First-principles data

Calculations on a nanosheet of gallium telluride GaTe (uniaxially strained in-plane by +6%, normal to a shortest lattice vector) with DFT-PBE yield a CBM depth below vacuum of 4.22 eV.
Calculations on TaMoSe<sub>3</sub>S in No. 156 with PBE+D3(BJ) yield an E<sub>f</sub> of -0.80 eV per atom.
Calculations on ordered Ge<sub>1.5</sub>Si<sub>1.5</sub>N<sub>4</sub> in No. 6 (+0.8% equibiaxial strain in (001)) with DFT-PBE yield a ΔE vs. the undeformed cell of 1.685 meV per atom and an average in-plane normal stress (+ tensile, − compressive) of 3.031 GPa.
With optB88-vdW, we obtain for 3R-MoS2 in R3m (at 6 GPa) (remark: without LO-TO splitting) a highest phonon wavenumber at q = 0 (without LO–TO splitting) of 459 cm^-1. Experimentally, MoS2 (P63/mmc) at ambient pressure has a highest zone-centre phonon of 470 cm⁻¹ (300 K, infrared reflectivity).
With PBE+U, we obtain for the rubidium iron manganese oxide Rb<sub>5</sub>Fe<sub>2</sub>MnO<sub>6</sub> in No. 122 a volume per atom of 21.0 Å³/atom.
With DFT-PBEsol, we obtain for Ga<sub>2</sub>S<sub>2</sub>Te in No. 109 a volume per atom of 25.4 Å³/atom.
With SevenNet-0 (machine-learned potential), we obtain for Si2GeO6 in C222 a volume per atom of 14.9 Å³/atom.
With PBE0@PBE, we obtain for a nanosheet of indium sulfide InS (biaxially strained in plane by +0.75%) a calculated minimum vertical band gap of 3.405 eV.
With DFT-r2SCAN, we obtain for Ti<sub>2</sub>W<sub>2</sub>CN in No. 119 a density of states N(E) averaged over approximately E<sub>F</sub> ± 0.2 eV of 0.744 states/eV per atom.
Calculations on the scandium lead niobium oxide ScPb<sub>2</sub>NbO<sub>6</sub> in No. 38 (-1.5% equibiaxial strain in (100)) with DFT-PBE yield a unit-cell parameter a of 8.194 Å, a unit-cell edge length b of 5.801 Å, a lattice parameter c of 5.933 Å, a calculated density of 7.634 g/cm^3, an average nearest-neighbour interatomic distance of 2.044 Å and a distance from scandium to the closest atom in its first coordination shell of 2.018 Å.
With PET-OMat-S (machine-learned potential), we obtain for D023 HfAl3 in I4/mmm an elastic stiffness c44 of 72.22 GPa, a Poisson's ratio from the Hill-averaged bulk and shear moduli of 0.226, a longitudinal wave velocity of the polycrystalline aggregate of 5.597 km/s, a polycrystalline shear wave velocity of 3.329 km/s and a θ<sub>D</sub> from elastic constants of 425.4 K.
With DFT-PBEsol, we obtain for ordered Ga<sub>0.5</sub>Al<sub>0.5</sub>As<sub>0.25</sub>Sb<sub>0.75</sub> in No. 160 (-1.5% equibiaxial strain in (0001)) a volume per atom of 26.9 Å³/atom.
Calculations on CsNaSeO<sub>4</sub> in No. 164 with optB88-vdW (remark: doubtful: it includes the strain energy of another functional's geometry) yield an E<sub>f</sub> of -1.47 eV per atom.
Calculations on Bi<sub>4</sub>AsO<sub>4</sub>I in No. 12 (-0.75% uniaxial deformation along [001]) with DFT-r2SCAN yield a volume per atom of 20.3 Å³/atom.
With DFT-PBE, we obtain for delta-WN in P-6m2 a volume per atom of 10.3 Å³/atom. In experiments on it, the volume is 10.23 Å³/atom (diffraction).
With SevenNet-0 (machine-learned potential), we obtain for the nickel manganese selenide NiMn<sub>2</sub>Se<sub>4</sub> in No. 227 (-0.75% uniaxial deformation along [001]) a ΔE vs. the undeformed cell of 0.205 meV per atom and a σ (uniaxial, tension positive) of -0.485 GPa.